Computed values

crystal & symmetry & system & functional & remark & V/N [Å^3/atom] & expt. \\
\hline
BaSrMg2Ag2 & Fmm2 & - & PET-MAD-S 1.6 (machine-learned potential) & - & 29.9 & - \\
CuBGeS$_4$ & #82 & - & MS0 & - & 17.9 & - \\
Mo-Pt compound Mo$_3$Pt$_5$ & #65 & - & r²SCAN+D3(BJ) & - & 15.0 & - \\
TiSSe & #24 & -1% uniaxial strain along [010] & GFN1-xTB (tight binding) & doubtful: it relaxed to a cell whose proportions differ from the given one's by over 8% & 23.2 & - \\
TiInTlKCl$_6$ & #146 & -1% biaxial strain in the (11-20) plane & DFT-PBEsol & - & 28.3 & - \\
Si$_8$Ge$_3$C$_3$Sn$_2$ & #6 & at 4.5 GPa & DFT-PBEsol & - & 17.0 & - \\
Cu-Au-Sn compound Cu$_5$Au$_5$Sn$_2$ & #3 & at 10 GPa & DFT-HSE06 & - & 15.0 & - \\
strontium selenide Sr$_4$Se$_3$ & #166 & - & rev-vdW-DF2 & - & 34.1 & - \\
Br$_3$F & #36 & - & optPBE-vdW & - & 28.8 & - \\
Al$_4$Ga$_2$As$_3$N$_3$ & #156 & - & PET-OMat-S (machine-learned potential) & - & 16.4 & - \\
C$_8$H$_7$AsO$_2$ & #4 & - & rVV10 & - & 11.1 & - \\
Ta-Ir compound Ta$_9$Ir & #12 & +2% uniaxial strain along [010] & DFT-r2SCAN & - & 17.7 & - \\
barium iridium nitride Ba$_2$IrN$_6$ & #225 & - & DFT-HSE06 & - & 15.0 & - \\
Cd5Zn2S6Se & R3m & -1% uniaxial strain along [0001] & DFT-PBEsol & - & 23.5 & - \\
lanthanum indium oxide La$_4$In$_2$O & #139 & - & MACE-MPA-0 (machine-learned potential) & - & 29.5 & - \\
CdHg3Zn4Se8 & P3m1 & -1.6% biaxial strain in the (10-10) plane & MACE-MPA-0 (machine-learned potential) & - & 26.7 & - \\
Al$_5$In$_2$P$_5$Sb$_2$ & #160 & -3% uniaxial strain along [11-20] & DFT-r2SCAN & - & 24.0 & - \\
Pd-Ag-Sn compound Pd$_3$Ag$_2$Sn & #65 & - & OFR2 & - & 16.2 & - \\
Ge$_2$W & #139 & - & rMS-RPBEl & - & 15.1 & - \\
ordered CdSnP$_{0.5}$Sb$_{1.5}$ & #5 & +2.4% biaxial strain in the (001) plane & DFT-PBEsol & - & 32.4 & - \\
Ti-W compound Ti$_2$W$_5$ & #69 & -1.5% biaxial strain in the (001) plane & DFT-r2SCAN & - & 15.7 & - \\
Nb-Zn compound Nb$_5$Zn & #123 & - & DFT-PBEsol & - & 17.1 & - \\
Bi$_9$Se$_4$S$_2$ & #2 & - & DFT-r2SCAN & - & 31.3 & - \\
palladium silver copper sulfide PdAgCuS$_4$ & #74 & at 6 GPa & DFT-r2SCAN & - & 17.5 & - \\
Cs2TeCl4Br2 & I4/mmm & - & vdW-DF3-opt1 & - & 31.9 & - \\
indium zinc tin selenide In$_2$ZnSnSe$_4$ & #121 & - & DFT-HSE06 & - & 27.2 & - \\
silver phosphide Ag$_3$P$_{11}$ & #8 & at 4.5 GPa & revTPSS & - & 18.9 & Ag3P11 (Cm) at ambient pressure: volume 20.31 Å³/atom (diffraction) \\
titanium sulfide Ti$_2$S$_3$ & #148 & - & r²SCAN+D3(BJ)-ATM & - & 17.4 & - \\
V-Pt compound VPt$_7$ & #225 & at 8 GPa & CHGNet 0.3.0 (machine-learned potential) & - & 14.9 & - \\
ordered Ga$_{0.5}$Al$_{0.5}$N & #8 & -0.75% biaxial strain in the (100) plane & DFT-PBEsol & - & 10.8 & - \\
Pd-Ga compound Pd$_6$Ga & #148 & - & GFN1-xTB (tight binding) & - & 15.3 & - \\
bismuth telluride BiTe & #194 & - & DFT-r2SCAN & - & 33.3 & BiTe (P-3m1): volume 33.94 Å³/atom (diffraction) \\